Simulation summary

[rev-vdW-DF2] PbSe, sheet, two layers, parallel, Pb over a hollow: unit-cell parameter a = 4.113 angstrom, average nearest-neighbor distance = 2.827 angstrom, geometric thickness (center to center of the outermost atoms) = 5.771 angstrom, interlayer separation d (center to center) = 4.237 angstrom
[DFT (PBEsol)] NiPdGeSi (Pm, no. 6): unit-cell parameter a = 5.470 angstrom, unit cell dimension b = 3.439 angstrom, c = 5.915 angstrom, mass density = 7.934 g/cc, average nearest-neighbor distance = 2.370 angstrom, lattice angle β of the conventional cell = 90.29 deg
[PET-MAD-S 1.6 (machine-learned potential)] CdCl2 (cadmium dichloride), two-dimensional (2D) nanosheet (remark: doubtful: it includes the strain energy of another functional's geometry): ΔE_f = -1.37 eV/atom
[r2SCAN meta-GGA] zinc-blende GaAs (F-43m): mean atomic volume = 22.9 Å³/atom [experiment: volume 22.59 Å³/atom (diffraction)]
[PBE+D3(BJ)] GaTlSeTe, two-dimensional (2D) nanosheet, bilayer, one layer rotated by 180°, Te directly above Se (remark: doubtful): work function = 4.57 eV
[SevenNet-l3i5 (machine-learned potential)] FeRuNbSc (P4mm, no. 99): compression modulus = 149 GPa
[PBE+D3(BJ)] ordered Sn0.5Ge0.5Se2 (P-3m1, no. 164), (2+2) SL: calculated band-gap energy = 0.00 eV
[DFT (PBE)] ordered GaSb0.5As0.5 (Pmm2, no. 25), (3+3) SL: mean atomic volume = 26.9 Å³/atom
[r2SCAN meta-GGA] VHfTaC2 (R3m, no. 160): ΔE_f = -0.70 eV/atom
[WC] NiFe (P-6m2) (remark: doubtful: it includes the strain energy of another functional's geometry): ΔE_f = 0.00 eV/atom
[DFT-LDA] MoTe2 (molybdenum(IV) telluride), two-dimensional (2D) nanosheet, bilayer, 0° twist, Te atop Te: IP = 5.08 eV
[MACE-MPA-0 (machine-learned potential)] V2ZrHfSi2Ge2 (Pmm2, no. 25), (2+2) SL (remark: doubtful: it relaxed to a cell whose proportions differ from the given one's by over 8%): ΔE_f = -0.32 eV/atom
[DFT (PBEsol)] NiPt2 (Fm-3m): ΔE_f = 0.28 eV/atom
[HSE03] Sb2SSeTe, two-dimensional (2D) nanosheet, parallel-stacked bilayer, Te on top of Sb (remark: doubtful): EA = 5.62 eV
[PBE+D4] ordered In0.5Ga0.5Te, two-dimensional (2D) nanosheet, two stacked monolayers, same orientation, tellurium over hollow sites (remark: doubtful): IP = 4.80 eV
[optB86b-vdW] AlGaO3 (Cm, no. 8): electron effective mass m* = 0.33 mₑ
[MACE-MPA-0 (machine-learned potential)] MgSeO (R3m): mean atomic volume = 16.4 Å³/atom
[r2SCAN+SOC] Zn2Th (P6/mmm, no. 191) (remark: doubtful: it includes the strain energy of another functional's geometry): ΔE_f = -0.31 eV/atom
[DFT (PBE)] Zn4S2TeSe (P-4m2), 1 + 1 superlattice: electron effective mass m* = 0.14 mₑ
[DFT (PBEsol)] ordered Sn0.5Ge0.5O2 (Cmmm, no. 65), (1+1) SL: mass density = 6.557 g/cc, average nearest-neighbor distance = 1.932 angstrom, unit-cell parameter a = 6.456 angstrom, unit cell dimension b = 6.560 angstrom, c = 3.054 angstrom, average distance from Sn to its 6 nearest neighbors = 2.045 angstrom
[TPSS] Zr2TiHfN4 (Pmm2, no. 25), (1+1) SL: calculated band-gap energy = 0.00 eV
[HSEsol] CoBr2, sheet, two layers, parallel, Br over Co (remark: doubtful: the run may have ended in a false, metastable or unconverged electronic or spin state): EA = 4.08 eV
[DFT (PBEsol)] SrMgF4 (strontium magnesium tetrafluoride) (P4/mmm, no. 123): electron effective mass m* = 0.52 mₑ
[rev-vdW-DF2] Zn2HgCdSe2Te2 (Pmm2, no. 25), (1+1) SL: mean atomic volume = 29.6 Å³/atom